DFT results

When CoNiSi<sub>4</sub> (R-3m, no. 166) (+2% isotropic strain within the (0001) plane) is calculated with r2SCAN, the out-of-plane strain ε<sub>⊥</sub> for the (0001) orientation is -1.157 %.

When Ba<sub>2</sub>BiTaO<sub>6</sub> (Pmm2, no. 25) (+4.5% isotropic strain within the (001) plane) is calculated with HSE06@PBE, the computed energy gap is 2.9 eV. When Ba2BiTaO6 (R-3) is measured, the band gap is 3.2 eV (film, 40 nm, optical absorption).

When Mo₃TlN (Pm3̄m) is calculated with r2SCAN, the isotropic Poisson ratio (VRH) is 0.284, the longitudinal acoustic velocity (polycrystalline average) is 5.969 km s⁻¹, the transverse elastic wave velocity in the polycrystal is 3.279 km s⁻¹ and the Debye temperature Θ<sub>D</sub> from the average sound velocity is 444.9 K.

We ran CHGNet 0.3.0 (machine-learned potential) on GdFeO3-type BiNiO<sub>3</sub> and found that its G<sub>H</sub> is 33.53 GPa, its E<sub>VRH</sub> is 88.66 GPa, its isotropic Poisson ratio (VRH) is 0.322, its longitudinal acoustic velocity (polycrystalline average) is 3.805 km s⁻¹, its transverse elastic wave velocity in the polycrystal is 1.950 km s⁻¹ and its Debye temperature Θ<sub>D</sub> from the average sound velocity is 284.9 K.

When PdAu6BiIn2 (P3m1) is calculated with MACE-MPA-0 (machine-learned potential) (remark: without LO-TO splitting), the maximum zone-center phonon frequency (no LO-TO splitting) is 139 cm⁻¹.

We ran EAM (force field) on CoNi<sub>2</sub>Cu<sub>2</sub> (R-3m, no. 166) and found that its lowest optical phonon frequency at Γ (imaginary shown as negative) is 75.53 cm⁻¹.

We ran r2SCAN on KNiTiF<sub>7</sub> (Cmcm, no. 63) and found that its magnetization M is 0.2 μB per atom.

We ran PBE on Zn<sub>3</sub>InAlO<sub>6</sub> (R3m, no. 160) (uniaxial strain ε = -0.75% along [11-20]) and found that its V/N is 12 Å³ per atom.

When Pt<sub>2</sub>Si (P-62m, no. 189) is calculated with PBEsol, the formation enthalpy is -0.7 eV per atom. When Pt2Si (I4/mmm) is measured, the formation enthalpy is -190 kJ/mol (298.15 K, calorimetry).

We ran r2SCAN on Nb<sub>3</sub>Mo<sub>2</sub>CN<sub>4</sub> (Amm2, no. 38) and found that its electronic density of states near the Fermi level (within about 0.2 eV) is 0.197 states/eV per atom.

We ran PBE on W<sub>2</sub>MoO<sub>9</sub> (Cmmm, no. 65) (-0.8% isotropic strain within the (100) plane) and found that its V/N is 15 Å³ per atom.

We ran LAK on ScTaAl2 (Pmn21) (-2% biaxial strain in the (001) plane) and found that its computed energy gap is 0.0 eV.

We ran LDA on Mo<sub>2</sub>S<sub>2</sub>SeTe (P3m1, no. 156) and found that its computed minimum vertical band gap is 0.542 eV.

When a sheet of SrHfTe6 is calculated with r2SCAN, the electronic density of states near the Fermi level (within about 0.2 eV) is 0.329 states/eV per atom.

We ran PBE on Ge<sub>2</sub>HfSnO<sub>6</sub> (P4/m, no. 83) (remark: doubtful) and found that its harmonic mean of the directional hole effective masses is 6.223 m_0.

When Cs<sub>2</sub>HgSe (Fm-3m, no. 225) is calculated with HSE06@PBE, the computed energy gap is 2.4 eV.